DFT results

Calculations on Cd2Si2PAs3 in C2 with SG4 yield a compression modulus of 72 GPa.
With sX-LDA, we obtain for T2-MgAl2C2 in P-3m1 a calculated bandgap energy of 2.2 eV.
Calculations on HfZr3C2N2 in Cmmm with r2SCAN meta-GGA yield a density of electronic states g(E) within roughly 0.2 eV on either side of the Fermi level of 0.247 states/eV per atom.
With SevenNet-l3i5 (machine-learned potential), we obtain for MgGa2S3Se in P1 (remark: without LO-TO splitting) a top zone-centre optical mode of 341 cm-1.
With GW (G0W0@PBE), we obtain for SrSnS2 in R-3m a calculated minimum direct band gap of 1.980 eV.
With r2SCAN meta-GGA, we obtain for BaCaAs2 in P-6m2 (remark: doubtful: the gap is so narrow that the bands may be inverted) a conduction-band effective mass of 0.23 m_0.
With DFT (PBEsol), we obtain for CaPdAlSi2 in I-4m2 a lowest Γ-point phonon frequency excluding acoustic modes (imaginary reported as negative) of 96.96 cm-1, a phonon-limited basal-plane resistivity at 300 K of 13.09 μΩ cm, a phonon resistivity ρph parallel to c at T = 300 K of 17.51 μΩ cm, a λ of 0.260 and a mean free path of electrons at 300 K of 14.88 nm.
Calculations on AlBN2 in Pmn2_1 (+3% biaxial strain in the (100) plane) with PBEsol on HSE06 bands with spin–orbit coupling yield a spherically averaged electron mobility μn (300 K) of 252.6 cm²/(V s), a 300 K electron mobility averaged within the strain plane of 264.0 cm²/(V s), an electron mobility μ⊥ (perpendicular to the strained plane, T = 300 K) of 229.8 cm²/(V s), a μh (300 K, directional average) of 70.54 cm²/(V s), a 300 K average hole mobility in the plane of the applied strain of 22.08 cm²/(V s) and a hole mobility perpendicular to the strained plane at 300 K of 167.5 cm²/(V s).
Calculations on HfS2 in R-3m (at 0.5 GPa) with optB88-vdW yield an average volume per atom of 22 Å³ per atom.
Calculations on CrPtPdCu in F222 with r2SCAN meta-GGA yield a density of electronic states g(E) within roughly 0.4 eV on either side of the Fermi level of 0.654 states/eV per atom, an electron spin polarization in an energy window around EF of 51.17 %, a highest zone-center phonon frequency of the computed cell of 254.7 cm-1 and a highest spin magnetic moment among all atomic sites of 3.096 μ_B.
With HSE06 hybrid DFT, we obtain for Cu2HgGeS2Te2 in C2 (-1% biaxial strain in the (010) plane) a calculated minimum direct band gap of 0.709 eV, a strain-induced change in total energy of 1.071 meV per atom and an average in-plane stress (tensile positive) of -0.709 GPa.
Calculations on Mg6NPBi2 in Fm-3m with GAM yield an E_f of 0.0 eV/atom.
With PET-OMat-S (machine-learned potential), we obtain for alpha-CaF2 an average volume per atom of 14 Å³ per atom. Measurements on it find a volume of 13.59 Å³/atom (298 K, diffraction).
With r2SCAN meta-GGA, we obtain for Ti4WIn3 in P4/mmm a phonon-limited basal-plane resistivity at 300 K of 58.96 μΩ cm, a phonon resistivity ρph parallel to c at T = 300 K of 943.8 μΩ cm, a λ of 0.610 and a mean free path of electrons at 300 K of 2.780 nm.
With MS1, we obtain for CoPt3O6 in Cmmm (at 8 GPa) (remark: not the ground state) a calculated bandgap energy of 0.3 eV.
With revTPSS, we obtain for Cu3TaS4 in P-43m a calculated minimum direct band gap of 1.054 eV.
With PBEsol+D3, we obtain for Na2HgO2 in I4/mmm an average volume per atom of 15 Å³ per atom. In experiments on Na2HgO2 (I4/mmm), the volume is 15.49 Å³/atom (diffraction).
Calculations on ZnPb3S2Se2 in Pmm2 with DFT (PBEsol) (remark: without LO-TO splitting) yield a top zone-centre optical mode of 236 cm-1.
With SOGGA, we obtain for BaFe2C2 in I4/mmm (+3% biaxial strain in the (001) plane) a density of electronic states g(E) within roughly 0.2 eV on either side of the Fermi level of 0.496 states/eV per atom, a strain-induced change in total energy of 26.61 meV per atom and an average in-plane stress (tensile positive) of 10.50 GPa.
With DFT (PBEsol), we obtain for Li2MgCdAs2 in P-4m2 a lowest Γ-point phonon frequency excluding acoustic modes (imaginary reported as negative) of 82.37 cm-1.
With r2SCAN+D3(BJ), we obtain for WMo2S5Te in P3m1 (+1% biaxial strain in the (0001) plane, other dimensions held) (remark: without LO-TO splitting) a top zone-centre optical mode of 458 cm-1.
With DFT (PBEsol), we obtain for Ta2CoRu5 in I4/mmm (at 1.5 GPa) a density of electronic states g(E) within roughly 0.2 eV on either side of the Fermi level of 1.084 states/eV per atom.
With GAM, we obtain for GaAlTeS in P3m1 a conduction-band effective mass of 0.25 m_0.
Calculations on HfMoN2 in Pnnm with DFT (PBEsol) yield a mass per unit volume of 11.70 g/cm^3, a mean nearest-neighbour (NN) spacing of 2.218 angstrom, a lattice parameter along the a axis of 5.033 angstrom, a unit-cell parameter b of 5.742 angstrom, a length of lattice vector c of 2.971 angstrom and a mean distance d_avg of the 6 nearest atoms from the Hf site of 2.224 angstrom.
With SCAN+rVV10, we obtain for RbKNaSb in F-43m a directionally averaged hole effective mass (harmonic mean) of 0.399 m_0.
Calculations on Ag4SrAs2 in R-3m with r2SCAN meta-GGA yield a lowest Γ-point phonon frequency excluding acoustic modes (imaginary reported as negative) of 39.87 cm-1.
Calculations on CdZn4STe4 in I-4 with r2SCAN meta-GGA yield a low-frequency dielectric constant of 11.
With rVV10, we obtain for SbAsTe3 in Cm a compression modulus of 28 GPa.
With PET-OMat-S (machine-learned potential), we obtain for CuAgB2Se4 in P-1 (remark: doubtful: the cell and its end members may not have kept one structure) an enthalpy of mixing ΔH_mix from the C2/m end members CuBSe2 and AgBSe2 of 2.551 meV per atom.
Calculations on Ga2PSb in P3m1 (+0.5% uniaxial strain along [1-100]) with PET-OMat-S (machine-learned potential) yield an average volume per atom of 25 Å³ per atom.
Calculations on Sr4Zn in I4/mmm with HSE06 hybrid DFT yield an average volume per atom of 46 Å³ per atom.
Calculations on HfZrMoN3 in P63mc with LAK (remark: doubtful: it includes the strain energy of another functional's geometry) yield an E_f of -1.2 eV/atom.